Computed values

At the r2SCAN+SOC level, Pt7ZrCa2P3 (I-4m2, #119) shows a computed bandgap of 0.0 eV.

According to DFT (r2SCAN), HgAsP (I2_12_12_1, #24) (remark: doubtful) has an average volume per atom of 24 Å³ per atom.

At the hybrid DFT (HSE06) level, scandium antimonide (P6_3/mmc, #194) (relaxed from the NiAs structure type) shows a B0 of 71 GPa. As measured, ScSb (Fm-3m) has a bulk modulus of 58 GPa (powder, synchrotron X-ray diffraction under pressure).

According to hybrid DFT (HSE06), chalcopyrite zinc tin arsenide (I-42d, #122) (uniaxial [110] strain of +2.4%, laterally clamped) has a computed bandgap of 0.5 eV. Experimentally, unstrained ZnSnAs2 (I-42d) has a band gap of 0.7 eV (polycrystal, thermal gap from Arrhenius slope of high-temperature conductivity).